DFT results

compound  space group  system  functional  result  measured
SrPdAs  P6_3/mmc  (10-12) surface  DFT-r2SCAN  work function 3.81 eV  -
Hf2Ta2Al3  P6/mmm  -  r²SCAN, from the Fermi surface  average plasma frequency ω_p 3.29 eV  -
LiNbTeO6  R3  -  DFT-r2SCAN  density 5.26 g cm⁻³; signed distance to the hull of all other phases (positive above) -12 meV atom⁻¹; atomization energy per atom 5.03 eV atom⁻¹  -
Zr4Sb3  I-43d  -  DFT-r2SCAN  shear modulus 60 GPa; modulus of elasticity 152 GPa  -
FeGa7Al24N32  Cm  -  r²SCANh  calculated band gap 3.38 eV  -
SrNi4As2  R-3m  -  DFT-PBEsol  magnetization M 0.00 μB/atom  -
Ta2VC2  R-3m  dilute solid solution of phosphorus  DFT-r2SCAN  E_sol(P_C) 0.93 eV; ΔH_sol(P on C site) at saturation 2.55 eV; misfit volume of substitutional phosphorus on the carbon sublattice 9.1 Å3  -
α-Y2Si2O7  -  (001) surface  DFT-r2SCAN  surface energy per unit area 0.93 J m-2  -
ordered RbTe0.5S0.5  Pnma  -  r²SCAN+rVV10  formation energy per atom -1.08 eV atom⁻¹  -
La3YO  Pm-3m  -  r²SCAN+rVV10  average volume per atom 27.6 Å^3/atom  -
YMoN3  C2/c  -  r²SCAN+rVV10  formation energy per atom -1.16 eV atom⁻¹  -
Ag2ZnSiTeS3  P1  -  DFT-HSE06  calculated band gap 2.38 eV  -
Lu2Ni2Al  Immm  -  DFT (LDA)  average volume per atom 16.5 Å^3/atom  -
3C-SiC  F-43m  palladium at the silicon position (PdSi)  r²SCAN, against HSE06's band edges  donor level below the CBM 0.99 eV; acceptor charge transition level referenced to the VBM 1.76 eV; depth of the defect's deepest level from the nearer band edge 0.99 eV  -
LaPdIn5  P4/mmm  -  r²SCAN+rVV10  average volume per atom 24.3 Å^3/atom  -
Li2V2Si2O9  Pbcn  -  r²SCAN+U  shear modulus 64 GPa; modulus of elasticity 161 GPa  -
RaY2O2  I4/mmm  (103) surface  r²SCAN+rVV10  work function 2.72 eV  -
BaTeS3  Pnma  (010) surface  DFT-r2SCAN  surface energy per unit area 0.27 J m-2  -
MgWN2  P6_3/mmc  -  DFT-HSE06  calculated smallest direct gap 2.41 eV  -
Sr8Hf7VN16  C2/m  (13-1) surface  DFT-PBEsol  surface energy per unit area 0.88 J m-2  -
Pd3Pb2As  Cmc21  -  DFT-r2SCAN  shear modulus 32 GPa; modulus of elasticity 86 GPa  -
Zn4Ta2O9  P-3c1  start: r²SCAN  G0W0 from r²SCAN  lowest direct E_g^QP (G0W0 from r2SCAN) 5.34 eV; ΔE_g (direct minus fundamental, G0W0 from r²SCAN) 0.11 eV  -
Mg3Te2Se  Cc  iron interstitial defect (Fe(i))  r²SCAN+rVV10  Fe–host binding energy for a single guest atom -3.30 eV; partial atomic volume of a single added Fe atom 2.2 Å3; change in the cell's net magnetic moment due to a single iron interstitial 2 Bohr magnetons  -
Y2SiO5  C2/c  -  the study of doping limits (r²SCAN, against HSE06's band edges)  n-type doping limit below the conduction band minimum 0.53 eV; VBM-referenced Fermi energy at the hole-doping limit 0.98 eV  -
Zr5Sn3  P6_3/mcm  -  DFT (LDA)  average energy of a set of vacancies 2.47 eV  -
Ca2HfO4  Pbca  -  PBEsol ΔSCF, scaled to measurement  estimated energy of the first Ce³⁺ 4f–5d absorption band 3.21 eV  -
Rb2KGdI6  C2  (110) surface  r²SCAN+rVV10  surface energy per unit area 0.17 J m-2  -
SrZrO3  Pnma  spin polarisation off  r²SCAN+rVV10  formation energy per atom -3.65 eV atom⁻¹  SrZrO3 (Pnma): formation enthalpy = -1767.3 kJ/mol (298 K)
ordered Mg0.25Zn0.75Se  I-42m  (110) surface  r²SCAN+rVV10  EA (semi-local DFT) 3.93 eV; semilocal ionisation potential IP = E_vac − E_V 6.12 eV  -
La3SnN2  C2/m  -  DFT-HSE06  density 5.87 g cm⁻³; signed distance to the hull of all other phases (positive above) 141 meV atom⁻¹  -
gudmundite (FeSbS)  -  -  r²SCANh  average volume per atom 16.3 Å^3/atom  volume = 16.59 Å³/atom (diffraction)
wolframite-type MgWO4  P2/c  -  r²SCAN+U  density 6.89 g cm⁻³; signed distance to the hull of all other phases (positive above) -100 meV atom⁻¹  density = 6.89 g/cm³